Relaxed structures from a DFT study of interstitial Mn in As2Te3 (C2/m)

They can include metastable forms and reference structures, such as a clean host or a free molecule. Learned potentials proposed many of the starting structures, and made any amorphous part.

A periodic cell (As40MnTe60, charge +1, atomic moments summing to 3.8 μB), relaxed in r2SCAN+rVV10:
101
Lattice="-14.6132 0 -0.0479 -6.4507 10.0542 -9.9761 -6.4507 -10.0542 -9.9761" pbc="T T T"
Te -14.787 -0.044 -19.692
As -17.315 -0.113 -18.611
Te -19.941 -0.058 -17.206
Te -12.656 -1.993 -17.065
Te -12.663 2.006 -17.102
Te -16.447 -2.059 -16.647
Te -23.746 -0.01 -16.63
Te -16.257 1.734 -16.519
As -18.913 -2.071 -15.679
As -11.583 0.022 -15.58
As -11.659 4.036 -15.576
As -11.557 -4.011 -15.548
As -18.72 1.598 -15.501
As -22.41 -2.004 -14.417
As -22.41 2.022 -14.424
As -15.052 -4.043 -14.275
As -15.06 3.986 -14.296
As -15.071 -0.054 -14.245
Te -17.558 4.01 -13.397
Te -10.254 -6.027 -13.349
Te -17.518 -4.025 -13.319
Te -10.232 -2.006 -13.308
Te -10.23 2 -13.329
Te -10.281 6.022 -13.324
Te -17.512 -0.098 -13.233
Te -21.358 -4.027 -12.898
Te -21.321 0.011 -12.914
Te -21.349 4.021 -12.9
Te -14.009 -6.059 -12.799
Te -14.018 1.987 -12.786
Te -14.06 6.05 -12.844
Te -13.983 -2.083 -12.721
As -9.297 -8.12 -11.458
As -16.624 -6.037 -11.374
As -9.307 -3.983 -11.447
As -16.627 -2.037 -11.374
As -9.298 0.037 -11.418
As -16.656 1.963 -11.375
As -9.325 4.015 -11.427
As -16.658 6.076 -11.392
As -9.311 7.985 -11.437
Te -11.878 -8.11 -10.384
Te -11.886 -3.993 -10.372
Te -11.847 0.03 -10.36
Te -19.171 -6.037 -10.316
Te -19.179 -2.014 -10.322
Te -19.192 2.014 -10.314
Te -11.868 4.024 -10.346
Te -19.198 6.05 -10.318
Te -11.86 8.027 -10.347
Te -8.414 -6.047 -9.664
Te -8.369 -2 -9.658
Te -15.683 0.018 -9.65
Te -8.357 2.039 -9.663
Te -15.693 4.031 -9.692
Te -8.354 6.019 -9.674
Te -15.687 8.041 -9.684
Te -15.657 -8.029 -9.63
Te -15.682 -4.033 -9.628
As -10.974 -6.044 -8.889
As -18.187 -8.022 -8.585
As -18.215 -4.013 -8.592
As -10.893 -1.887 -8.612
As -18.241 0.006 -8.58
As -10.884 2.083 -8.602
As -18.22 4.051 -8.601
As -10.879 6.017 -8.607
As -18.24 8.076 -8.591
Te -13.577 -1.775 -7.227
Te -13.527 2.103 -7.162
Te -13.526 6.011 -7.184
Te -13.858 -5.69 -7.072
Te -6.261 -4.002 -7.101
Te -6.216 0.02 -7.095
Te -6.204 4.039 -7.07
Te -10.002 0.036 -6.668
Te -17.299 2.016 -6.652
Te -9.992 4.034 -6.664
Te -17.292 6.039 -6.656
Te -17.357 -6.033 -6.593
Te -17.327 -2.006 -6.645
Te -10.067 -3.907 -6.546
Mn -11.448 -6.249 -6.299
As -12.661 -3.728 -5.661
As -12.463 0.132 -5.667
As -5.167 -2.006 -5.605
As -5.116 2.034 -5.57
As -12.44 4.063 -5.644
As -15.985 -0.018 -4.463
As -15.999 4.021 -4.47
As -16.011 -4.054 -4.446
As -8.722 -2.031 -4.395
As -8.634 2.003 -4.341
Te -3.801 -0.008 -3.35
Te -11.128 -1.958 -3.315
Te -11.081 2.036 -3.348
Te -14.917 -2.034 -2.944
Te -7.584 -0.015 -2.866
Te -14.916 2.002 -2.943
As -10.182 0.011 -1.434
Te -12.721 0.027 -0.341

A periodic cell (As20MnTe30, charge +1, atomic moments summing to 3.9 μB), relaxed in r2SCAN+rVV10:
51
Lattice="-0.8559 0 9.9521 7.3066 -10.0542 0.0239 7.3066 10.0542 0.0239" pbc="T T T"
Te 5.327 -6.043 0.397
Te 5.345 -2.092 0.397
Te 12.649 0.049 0.421
Te 5.388 1.948 0.449
Te 5.39 6.069 0.448
As 2.794 -2.033 1.401
As 10.093 -0.006 1.426
As 10.17 -3.914 1.506
As 2.855 1.867 1.471
As 10.135 4.011 1.52
Te 7.411 8.018 2.746
Te 7.439 -8.105 2.77
Te 7.447 -3.987 2.779
Te 7.418 -0.006 2.758
Te 7.396 4.008 2.756
Te 3.571 -4.024 3.416
Te 10.925 -1.986 3.394
Te 3.605 -0.051 3.376
Te 10.883 1.994 3.439
Te 3.693 4.001 3.397
As 8.5 -6.049 4.131
As 1.111 -0.054 4.223
As 8.389 2.01 4.233
As 8.383 6.012 4.231
As 8.437 -1.985 4.257
As 5.083 -6.048 5.69
As 5.4 -1.982 5.787
As 12.694 -0.056 5.814
As 5.347 2.065 5.816
As 5.343 5.951 5.815
Te 10.128 -3.916 6.578
Te 2.898 -2.01 6.551
Te 10.193 -0.029 6.578
Te 2.826 1.88 6.554
Te 9.955 4.008 6.653
Mn 8.396 -6.047 6.844
Te 6.235 -7.94 7.216
Te 6.242 -4.15 7.213
Te 6.339 0.019 7.277
Te 6.334 4.009 7.334
Te 6.33 7.999 7.277
As 3.466 -4.086 8.593
As 10.918 -1.924 8.637
As 3.619 -0.121 8.608
As 10.774 2.043 8.625
As 3.668 4.005 8.845
Te 8.377 -2.006 9.628
Te 1.074 -0.04 9.593
Te 8.284 2.004 9.645
Te 8.283 6.015 9.641
Te 8.36 -6.044 9.661

A periodic cell (As40MnTe60, charge +1, atomic moments summing to 3.9 μB), relaxed in r2SCAN+rVV10:
101
Lattice="-14.6132 0 -0.0479 -6.4507 10.0542 -9.9761 -6.4507 -10.0542 -9.9761" pbc="T T T"
Te -14.781 0.038 -19.682
As -17.311 -0.003 -18.563
Te -12.612 -1.976 -17.109
Te -19.908 0.02 -17.121
Te -12.6 2.028 -17.095
Te -23.701 0.01 -16.659
Te -16.378 -1.996 -16.647
Te -16.406 2.025 -16.638
As -11.563 -4.013 -15.594
As -18.803 -1.997 -15.607
As -11.533 0.005 -15.565
As -18.848 2.033 -15.615
As -11.54 4.045 -15.583
As -22.371 -1.924 -14.484
As -15.015 -4.057 -14.38
As -15.055 -0.006 -14.381
As -22.391 2.052 -14.438
As -15.066 4.021 -14.39
Te -10.3 -6.011 -13.367
Te -17.473 -3.913 -13.368
Te -10.18 -1.978 -13.385
Te -17.488 0.015 -13.347
Te -10.207 2.036 -13.346
Te -17.497 4.029 -13.349
Te -10.213 6.044 -13.342
Mn -19.271 -6.034 -13.131
Te -13.955 -6.031 -12.866
Te -21.32 -4.105 -12.94
Te -13.97 -2.014 -12.875
Te -21.3 0.02 -12.949
Te -13.984 2.01 -12.876
Te -21.298 4.032 -12.923
Te -13.982 6.033 -12.875
As -9.355 -8.029 -11.387
As -9.349 -4.043 -11.376
As -16.578 -1.941 -11.382
As -9.265 -0.001 -11.432
As -16.581 2.031 -11.43
As -9.275 4.026 -11.43
As -16.578 6.015 -11.43
As -9.268 8.05 -11.433
As -16.518 -6.032 -11.241
Te -19.135 -1.994 -10.356
Te -19.136 2.033 -10.362
Te -19.136 6.034 -10.364
Te -11.848 -8.044 -10.314
Te -19.133 -6.026 -10.339
Te -11.846 -3.999 -10.317
Te -11.809 0.016 -10.329
Te -11.814 4.029 -10.331
Te -11.816 8.045 -10.332
Te -8.351 -6.016 -9.66
Te -8.321 -2.014 -9.71
Te -15.62 0.036 -9.668
Te -8.302 2.022 -9.692
Te -15.625 4.031 -9.677
Te -8.306 6.054 -9.692
Te -15.624 8.028 -9.666
Te -15.605 -8.052 -9.641
Te -15.616 -3.994 -9.648
As -18.157 -8.114 -8.554
As -10.87 -6.008 -8.571
As -18.163 -3.912 -8.552
As -10.844 -1.967 -8.588
As -18.2 0.061 -8.638
As -10.828 2.026 -8.631
As -18.171 4.047 -8.611
As -10.833 6.066 -8.627
As -18.207 8.023 -8.636
Te -13.453 -1.99 -7.159
Te -13.488 1.979 -7.192
Te -13.486 6.095 -7.189
Te -13.472 -6.014 -7.14
Te -6.156 -3.988 -7.115
Te -6.169 0.015 -7.134
Te -6.189 4.04 -7.147
Te -17.262 -6.021 -6.672
Te -9.954 -4.018 -6.657
Te -17.245 -1.994 -6.669
Te -9.929 0.003 -6.663
Te -17.288 2.022 -6.686
Te -17.292 6.057 -6.695
Te -9.93 4.034 -6.644
As -12.436 4.039 -5.811
As -12.399 -3.993 -5.648
As -5.087 -1.966 -5.595
As -12.359 0.03 -5.627
As -5.112 2.043 -5.616
As -15.952 -4.05 -4.467
As -15.955 -0.096 -4.53
As -16.056 4.021 -4.509
As -8.613 -2.011 -4.41
As -8.558 2.037 -4.415
Te -11.042 -2.006 -3.366
Te -3.741 0.003 -3.398
Te -11.02 1.913 -3.408
Te -14.86 -2.013 -2.986
Te -14.861 2.13 -2.955
Te -7.515 0.005 -2.915
As -10.131 -0.071 -1.407
Te -12.685 0.008 -0.388

A periodic cell (As40MnTe60, charge -1, atomic moments summing to 3.7 μB), relaxed in r2SCAN+rVV10:
101
Lattice="-14.6132 0 -0.0479 -6.4507 10.0542 -9.9761 -6.4507 -10.0542 -9.9761" pbc="T T T"
Te -14.833 0.024 -19.606
As -17.408 0.004 -18.525
Te -12.695 -1.928 -17.288
Te -19.953 -0.021 -17.05
Te -12.648 2.027 -17.112
Te -16.374 -2.008 -16.594
Te -23.753 -0.034 -16.617
Te -16.454 2.009 -16.594
As -12.636 -3.99 -15.621
As -11.597 -0.005 -15.641
As -18.89 2.013 -15.556
As -11.546 4.014 -15.575
As -18.794 -2.011 -15.507
Mn -10.25 -3.826 -14.903
As -15.231 -4.036 -14.473
As -22.818 -2.325 -14.474
As -15.16 -0.012 -14.417
As -15.103 4.006 -14.415
As -22.28 1.989 -14.325
Te -10.264 -6.053 -13.352
Te -17.611 -0.003 -13.397
Te -17.546 4.025 -13.369
Te -17.727 -4.038 -13.282
Te -10.156 1.998 -13.316
Te -10.21 6.026 -13.309
Te -10.473 -1.922 -13.108
Te -14.059 -6.01 -12.92
Te -21.439 -4.035 -12.906
Te -14.136 -2.027 -12.903
Te -14.032 1.992 -12.905
Te -21.285 4.092 -12.884
Te -13.982 6.017 -12.92
Te -21.262 0.117 -12.788
As -16.718 -2.047 -11.456
As -16.603 6.015 -11.462
As -16.691 -6.013 -11.444
As -16.626 1.997 -11.419
As -9.299 4.048 -11.418
As -9.319 8.005 -11.366
As -9.319 -8.103 -11.292
As -9.356 -4.012 -11.3
As -9.093 0.097 -11.334
Te -19.181 1.972 -10.381
Te -19.122 6.023 -10.371
Te -11.881 -8.063 -10.282
Te -19.192 -6.052 -10.295
Te -11.912 -4.031 -10.258
Te -19.228 -2.022 -10.291
Te -11.844 0.053 -10.292
Te -11.829 4.041 -10.319
Te -11.849 8.003 -10.282
Te -15.606 3.982 -9.781
Te -15.606 8.078 -9.76
Te -15.666 -8.039 -9.698
Te -15.694 -4.018 -9.72
Te -15.678 -0.015 -9.708
Te -8.284 6.052 -9.683
Te -8.388 -6.023 -9.618
Te -8.343 -2.026 -9.613
Te -8.316 2.026 -9.619
As -18.216 0.023 -8.655
As -18.193 -8.072 -8.614
As -18.209 -4.024 -8.582
As -10.927 -1.957 -8.587
As -10.903 1.994 -8.598
As -18.139 4.031 -8.632
As -18.098 7.978 -8.595
As -10.936 -6 -8.522
As -10.857 6.012 -8.52
Te -6.194 3.966 -7.265
Te -13.518 -6.016 -7.107
Te -6.194 -4.027 -7.087
Te -13.512 -1.992 -7.118
Te -6.188 0.002 -7.101
Te -13.462 2.038 -7.102
Te -13.349 6.013 -7.112
Te -16.914 5.947 -7.025
Te -17.277 -6.042 -6.662
Te -17.27 -2.006 -6.659
Te -9.977 -0.002 -6.65
Te -17.253 2.013 -6.691
Te -9.994 -4.019 -6.63
Te -9.872 4.022 -6.62
As -12.433 -3.997 -5.593
As -5.099 -1.992 -5.598
As -12.413 0.015 -5.6
As -5.067 2.021 -5.616
As -12.31 4.019 -5.562
As -15.923 -4.003 -4.429
As -8.62 -2.01 -4.411
As -15.958 -0.011 -4.421
As -8.643 2.005 -4.414
As -15.929 3.922 -4.352
Te -11.075 -2.015 -3.407
Te -3.8 0.01 -3.373
Te -11.098 2.002 -3.424
Te -14.855 -1.996 -2.926
Te -7.546 -0.006 -2.892
Te -14.859 1.96 -2.854
As -10.166 -0.002 -1.438
Te -12.703 -0.002 -0.375

A periodic cell (As20MnTe30, charge -1, atomic moments summing to 3.7 μB), relaxed in r2SCAN+rVV10:
51
Lattice="-0.8559 0 9.9521 7.3066 -10.0542 0.0239 7.3066 10.0542 0.0239" pbc="T T T"
Te 5.276 -6.048 0.423
Te 5.423 -2.037 0.375
Te 12.71 -0.064 0.402
Te 5.424 1.965 0.404
Te 5.369 6.069 0.391
As 9.991 3.981 1.071
As 10.117 -4.026 1.364
As 2.907 -1.953 1.471
As 2.893 2.017 1.478
As 10.283 0.056 1.7
Te 7.474 -8.094 2.742
Te 6.905 3.934 2.737
Te 7.423 -4.043 2.762
Te 7.465 -0.053 2.773
Te 7.544 7.97 2.84
Te 3.697 -0.025 3.401
Te 3.799 -3.956 3.512
Te 10.953 -2.045 3.462
Te 11.171 1.944 3.451
Te 3.558 3.991 3.471
Mn 9.418 3.914 3.628
As 8.363 -6.06 4.246
As 1.194 -0.003 4.214
As 8.443 -2.048 4.259
As 7.797 2.098 4.33
As 8.691 6.241 4.504
As 12.516 -0.031 5.72
As 5.267 -6.062 5.794
As 5.245 -2.066 5.829
As 5.38 6.023 5.827
As 5.315 2.006 5.857
Te 10.049 3.957 6.541
Te 10.178 -4.068 6.59
Te 2.783 -1.979 6.691
Te 10.055 -0.014 6.657
Te 2.773 1.979 6.679
Te 6.246 -8.111 7.207
Te 6.289 8.093 7.245
Te 6.26 -4.098 7.285
Te 6.288 -0.009 7.303
Te 6.354 4.024 7.323
As 3.632 -3.966 8.624
As 10.785 -2.02 8.562
As 3.534 0.036 8.553
As 10.917 1.854 8.608
As 3.653 3.987 8.644
Te 8.303 -2.057 9.632
Te 8.337 1.861 9.612
Te 8.338 6.103 9.605
Te 8.386 -6.08 9.673
Te 1.032 -0.037 9.655

A periodic cell (As20MnTe30, charge -1, atomic moments summing to 3.7 μB), relaxed in r2SCAN+rVV10:
51
Lattice="-0.8559 0 9.9521 7.3066 -10.0542 0.0239 7.3066 10.0542 0.0239" pbc="T T T"
Te 5.4 -5.981 0.193
Te 5.519 1.975 0.175
Te 5.276 -2.032 0.287
Te 5.415 6.05 0.28
Te 12.627 -0.05 0.385
As 10.192 -4.066 1.342
As 2.743 -1.989 1.366
As 10.142 -0.052 1.399
As 10.2 3.92 1.503
As 2.971 1.921 1.551
Te 7.856 -7.942 2.897
Te 7.585 -4.194 2.905
Te 7.381 -0.047 2.886
Te 7.711 3.825 2.94
Te 7.513 7.974 2.921
Te 11.747 2.096 3
Te 3.797 -0.058 3.345
Te 3.808 -4.051 3.404
Te 4.075 4.021 3.361
Te 10.925 -1.889 3.515
As 8.411 -2.099 4.299
As 8.656 5.961 4.327
As 1.289 -0.098 4.376
As 8.96 -6.015 4.461
As 8.3 1.703 4.647
Mn 10.646 0.645 4.811
As 13.064 0.161 5.495
As 5.083 -5.996 5.597
As 4.788 -2.07 5.581
As 5.1 2.018 5.612
As 5.057 6.042 5.627
Te 9.936 -4 6.605
Te 2.352 -1.999 6.611
Te 2.63 2.049 6.608
Te 9.94 3.924 6.582
Te 9.428 -0.042 6.97
Te 6.285 -7.929 7.128
Te 6.039 -3.942 7.072
Te 5.907 -0.127 7.123
Te 6.16 4.06 7.071
Te 6.069 8.151 7.145
As 3.531 0.007 8.536
As 10.782 2.021 8.512
As 3.605 3.961 8.525
As 3.456 -4.06 8.598
As 10.891 -1.968 8.572
Te 8.4 -6.027 9.679
Te 8.355 2.076 9.657
Te 8.259 5.998 9.717
Te 8.312 -2.063 9.766
Te 0.942 0.068 9.796

A periodic cell (As40MnTe60, atomic moments summing to 4.4 μB), relaxed in r2SCAN+rVV10:
101
Lattice="-14.6132 0 -0.0479 -6.4507 10.0542 -9.9761 -6.4507 -10.0542 -9.9761" pbc="T T T"
Te -14.795 -0.005 -19.675
As -17.33 -0.011 -18.575
Te -12.624 -2.008 -17.109
Te -19.94 -0.012 -17.143
Te -12.651 1.998 -17.111
Te -16.395 -2.013 -16.673
Te -23.722 0.032 -16.686
Te -16.452 1.992 -16.596
As -18.842 -2.031 -15.658
As -11.524 -4.024 -15.597
As -11.559 0.013 -15.616
As -18.89 1.975 -15.568
As -11.595 4.02 -15.592
As -22.421 -1.945 -14.619
As -15.001 -4.032 -14.387
As -15.081 -0.01 -14.417
As -22.387 2.008 -14.431
As -15.124 4.015 -14.426
Te -10.223 -6.093 -13.462
Te -21.062 -4.044 -13.481
Te -10.214 -1.968 -13.458
Te -17.463 -4.026 -13.423
Te -17.525 -0.038 -13.388
Te -17.564 4.001 -13.385
Te -10.232 6.024 -13.357
Te -10.213 1.986 -13.337
Te -21.31 -0.028 -12.972
Te -13.977 -6.051 -12.875
Te -13.972 -2.01 -12.875
Te -14.022 2.01 -12.912
Te -21.308 4.015 -12.917
Te -14.035 6.027 -12.913
Mn -9.887 -4.035 -11.763
As -16.626 1.983 -11.457
As -9.327 -8.089 -11.438
As -16.608 -6.038 -11.442
As -16.602 -2.023 -11.441
As -9.32 0.034 -11.415
As -9.302 4.031 -11.417
As -16.626 6.023 -11.448
As -9.3 8.015 -11.417
As -7.629 -4.013 -10.737
Te -19.154 -6.038 -10.395
Te -19.151 -2.035 -10.401
Te -19.167 1.984 -10.386
Te -19.162 6.024 -10.361
Te -11.858 -8.044 -10.346
Te -11.86 -0.002 -10.342
Te -11.849 4.024 -10.347
Te -11.848 8.037 -10.347
Te -12.032 -4.023 -10.185
Te -15.658 -8.046 -9.703
Te -15.692 -4.029 -9.661
Te -15.657 -0.009 -9.705
Te -8.347 2.016 -9.688
Te -15.654 4.012 -9.736
Te -8.301 6.029 -9.716
Te -15.655 8.044 -9.736
Te -8.326 -6.22 -9.389
Te -8.34 -1.818 -9.361
As -18.204 -8.013 -8.652
As -18.207 -0.041 -8.658
As -18.195 3.997 -8.655
As -18.194 8.056 -8.652
As -10.981 -6.022 -8.562
As -18.213 -4.029 -8.641
As -10.997 -2.015 -8.557
As -10.886 2.029 -8.591
As -10.867 6.036 -8.627
Te -13.49 2.026 -7.161
Te -13.444 6.031 -7.242
Te -13.545 -6.061 -7.072
Te -6.248 -4.028 -7.087
Te -13.557 -1.987 -7.063
Te -6.202 0 -7.133
Te -6.172 4.008 -7.13
Te -17.305 -6.033 -6.673
Te -17.307 -2.028 -6.674
Te -17.274 1.962 -6.715
Te -9.943 4.023 -6.696
Te -17.252 6.024 -6.728
Te -10.033 -4.023 -6.624
Te -10.015 0.013 -6.606
As -12.386 4.048 -5.677
As -12.462 -4.024 -5.574
As -5.144 -2.02 -5.616
As -12.455 0.037 -5.579
As -5.109 1.983 -5.638
As -15.979 3.925 -4.651
As -15.946 -4.036 -4.451
As -15.941 -0.028 -4.459
As -8.678 -2.019 -4.448
As -8.643 2.003 -4.443
Te -11.119 -2.007 -3.409
Te -3.766 0.002 -3.363
Te -11.084 2.036 -3.412
Te -14.867 2.012 -3.002
Te -14.858 -2.029 -2.941
Te -7.577 -0.012 -2.934
As -10.18 0.008 -1.477
Te -12.718 0.007 -0.4

A periodic cell (As40MnTe60, atomic moments summing to 4.4 μB), relaxed in r2SCAN+rVV10:
101
Lattice="-14.6132 0 -0.0479 -6.4507 10.0542 -9.9761 -6.4507 -10.0542 -9.9761" pbc="T T T"
Te -14.752 -0.019 -19.626
As -17.292 -0.011 -18.578
Te -19.933 0.137 -17.164
Te -12.632 -2.009 -17.06
Te -12.59 2.01 -17.048
Te -16.459 -2.071 -16.631
Te -23.702 -0.028 -16.613
Te -16.371 2.004 -16.603
As -18.945 -1.925 -15.73
As -11.574 -4.04 -15.584
As -18.818 2.051 -15.588
As -11.517 -0.006 -15.521
As -11.532 4.036 -15.545
Mn -19.48 -4.687 -14.924
As -15.056 -4.075 -14.353
As -22.421 -2 -14.449
As -15.107 -0.033 -14.374
As -22.395 2.003 -14.405
As -15.128 4.029 -14.394
Te -10.219 -2.037 -13.353
Te -17.543 -0.052 -13.374
Te -10.228 2.004 -13.361
Te -17.557 4.038 -13.371
Te -10.255 -6.079 -13.316
Te -10.2 6.048 -13.322
Te -17.451 -4.079 -13.241
Te -21.304 -4.064 -12.957
Te -14.008 -2.056 -12.871
Te -21.313 -0.021 -12.924
Te -14.045 1.997 -12.872
Te -21.305 4.006 -12.89
Te -14.047 6.055 -12.877
Te -13.944 -6.012 -12.782
As -16.665 6.079 -11.461
As -9.26 -8.077 -11.403
As -16.595 -1.996 -11.355
As -9.314 -0.034 -11.415
As -16.651 1.998 -11.442
As -9.309 4.039 -11.379
As -9.27 8.015 -11.382
As -16.526 -6.104 -11.272
As -9.373 -4.051 -11.337
Te -11.867 -0.071 -10.414
Te -19.204 1.999 -10.354
Te -11.883 4.048 -10.407
Te -11.817 8.077 -10.353
Te -11.794 -8.035 -10.29
Te -19.105 -6.055 -10.296
Te -11.835 -4.061 -10.296
Te -19.161 -2.039 -10.337
Te -19.195 6.053 -10.339
Te -8.304 -6.034 -9.659
Te -8.361 -2 -9.659
Te -15.683 0.006 -9.694
Te -8.397 1.998 -9.66
Te -15.707 4.033 -9.737
Te -15.647 7.991 -9.664
Te -15.581 -8.064 -9.551
Te -15.61 -3.949 -9.6
Te -8.382 5.991 -9.614
As -10.949 2.021 -8.698
As -18.158 -4.011 -8.578
As -10.913 -1.956 -8.564
As -18.248 -0.006 -8.623
As -18.238 4.03 -8.634
As -10.999 6.006 -8.56
As -18.207 8.039 -8.598
As -18.173 -8.04 -8.548
As -10.819 -6.048 -8.546
Te -13.74 1.939 -7.592
Te -13.638 6.274 -7.353
Te -13.54 -2.134 -7.234
Te -13.438 -6.007 -7.116
Te -6.177 -4.028 -7.105
Te -6.222 -0.011 -7.11
Te -6.236 4.011 -7.102
Te -17.304 -1.99 -6.651
Te -10.154 0.057 -6.685
Te -17.322 1.999 -6.65
Te -17.3 5.994 -6.674
Te -17.256 -6.016 -6.636
Te -9.94 -3.969 -6.605
Te -10.202 3.89 -6.626
As -12.689 0.148 -5.909
As -12.399 -3.989 -5.622
As -5.133 -2.006 -5.6
As -5.157 2.018 -5.599
As -12.42 2.978 -5.493
As -16.036 3.94 -4.501
As -15.926 -4.038 -4.416
As -8.645 -1.984 -4.372
As -15.929 -0.05 -4.445
As -8.591 2.013 -4.253
Te -11.08 -1.903 -3.363
Te -3.735 -0.019 -3.332
Te -10.96 2.017 -3.107
Te -14.853 1.992 -2.978
Te -14.829 -2.023 -2.927
Te -7.507 -0.02 -2.81
As -10.088 -0.03 -1.337
Te -12.675 0.018 -0.327

A periodic cell (As20MnTe30, atomic moments summing to 4.3 μB), relaxed in r2SCAN+rVV10:
51
Lattice="-0.8559 0 9.9521 7.3066 -10.0542 0.0239 7.3066 10.0542 0.0239" pbc="T T T"
Te 5.472 2.012 0.341
Te 5.228 -6.072 0.379
Te 5.371 -2.05 0.369
Te 12.721 -0.072 0.377
Te 5.384 6.049 0.396
As 9.982 3.942 1.098
As 10.14 -4.009 1.377
As 2.86 -1.92 1.457
As 2.952 2.095 1.505
As 10.306 -0.026 1.628
Te 7.446 -0.051 2.701
Te 7.659 -8.017 2.794
Te 7.431 -4.082 2.756
Te 7.522 8.186 2.91
Te 7.093 4.066 2.999
Te 11.527 1.835 3.328
Te 3.803 -0.019 3.373
Te 3.648 -4.041 3.487
Te 10.914 -2.058 3.486
Te 3.689 4.037 3.469
Mn 9.658 3.555 3.747
As 8.381 -2.046 4.207
As 8.493 -5.979 4.297
As 1.341 0.095 4.317
As 7.801 1.969 4.382
As 8.535 6.334 4.458
As 5.066 -2.078 5.746
As 12.48 0.008 5.678
As 5.234 -6.073 5.792
As 5.22 1.991 5.78
As 5.371 6.039 5.856
Te 10.157 -4.049 6.594
Te 10.032 -0.05 6.643
Te 10.02 3.917 6.574
Te 2.585 -2.014 6.652
Te 2.715 1.995 6.71
Te 6.203 -8.125 7.212
Te 6.155 -4.039 7.249
Te 6.177 -0.07 7.2
Te 6.304 3.97 7.286
Te 6.267 8.104 7.292
As 10.84 1.844 8.534
As 3.567 -3.973 8.632
As 10.881 -2.027 8.595
As 3.542 0.098 8.593
As 3.63 4.03 8.585
Te 8.313 1.824 9.581
Te 8.389 -6.06 9.674
Te 8.37 -2.034 9.675
Te 1.036 0.029 9.707
Te 8.286 6.06 9.652

A periodic cell (As40MnTe60, charge +2, atomic moments summing to 4.5 μB), relaxed in r2SCAN+rVV10:
101
Lattice="-14.6132 0 -0.0479 -6.4507 10.0542 -9.9761 -6.4507 -10.0542 -9.9761" pbc="T T T"
Te -14.817 0 -19.621
As -17.366 0.021 -18.528
Te -12.651 -2.001 -17.081
Te -19.946 0.006 -17.07
Te -12.658 2.031 -17.067
Te -23.76 -0.018 -16.655
Te -16.422 -2.014 -16.605
Te -16.444 1.994 -16.567
As -11.576 -4.007 -15.56
As -18.85 -2.013 -15.566
As -11.58 0.01 -15.566
As -11.6 4.068 -15.567
As -18.873 1.987 -15.537
As -15.101 -4.033 -14.383
As -22.399 -2.019 -14.382
As -15.083 0.011 -14.376
As -22.427 1.992 -14.381
As -15.069 4.018 -14.361
Te -17.529 -4.021 -13.357
Te -17.515 4.022 -13.351
Te -10.229 -6.022 -13.318
Te -10.228 -2.019 -13.321
Te -17.526 0.006 -13.33
Te -10.245 2.001 -13.298
Te -10.249 6.033 -13.321
Te -14.028 -6.054 -12.863
Te -21.329 -4.031 -12.883
Te -14.032 -2.013 -12.856
Te -21.336 -0.02 -12.86
Te -14.009 2.004 -12.831
Te -21.297 3.964 -12.83
Te -14.002 6.027 -12.835
As -16.606 -6.134 -11.465
As -16.616 -1.924 -11.468
As -9.325 -8.08 -11.397
As -9.285 -4.033 -11.415
As -9.322 0.014 -11.397
As -16.587 2.046 -11.38
As -16.626 6.023 -11.4
As -9.344 4.002 -11.342
As -9.344 8.039 -11.336
Te -19.163 -6.04 -10.368
Te -19.172 -2.001 -10.367
Te -19.173 2.034 -10.356
Te -19.175 6.035 -10.35
Te -11.854 -8.025 -10.284
Te -11.825 -4.021 -10.297
Te -11.858 -0.02 -10.287
Te -11.871 4.017 -10.286
Te -11.872 8.051 -10.282
Te -15.662 -8.074 -9.674
Te -8.321 -6.039 -9.67
Te -15.642 -4.021 -9.692
Te -8.321 -2.001 -9.67
Te -15.663 0.027 -9.67
Te -15.663 4.04 -9.654
Te -15.662 8.026 -9.654
Te -8.368 2.01 -9.643
Te -8.363 6.032 -9.638
As -18.277 -4.008 -8.77
As -18.225 -8.112 -8.641
As -10.811 -6.001 -8.618
As -10.811 -2.014 -8.615
As -18.22 0.096 -8.636
As -10.919 2.011 -8.555
As -18.225 4.063 -8.593
As -18.222 8.031 -8.593
As -10.902 6.044 -8.545
Te -13.452 -5.984 -7.096
Te -6.208 -4.014 -7.118
Te -13.451 -2.052 -7.095
Te -6.213 0.003 -7.085
Te -13.5 2.024 -7.093
Te -6.201 4.035 -7.104
Te -13.484 6.043 -7.101
Mn -15.545 -4.014 -6.874
Te -17.307 2.028 -6.679
Te -17.311 6.034 -6.682
Te -17.299 -6.152 -6.632
Te -9.872 -4.024 -6.627
Te -17.308 -1.891 -6.628
Te -9.998 0.014 -6.593
Te -9.973 4.021 -6.633
As -5.164 -2.032 -5.593
As -12.425 0.046 -5.56
As -5.126 2.028 -5.587
As -12.4 4.047 -5.59
As -12.256 -4.013 -5.536
As -8.626 -2.029 -4.386
As -15.981 -0.007 -4.409
As -8.631 1.974 -4.403
As -15.952 4.007 -4.405
As -15.901 -4.029 -4.211
Te -11.074 -2.014 -3.377
Te -11.074 2.007 -3.358
Te -3.795 0.013 -3.323
Te -7.561 -0.015 -2.858
Te -14.888 2.011 -2.89
Te -14.85 -1.969 -2.848
As -10.139 -0.052 -1.404
Te -12.723 -0.022 -0.381
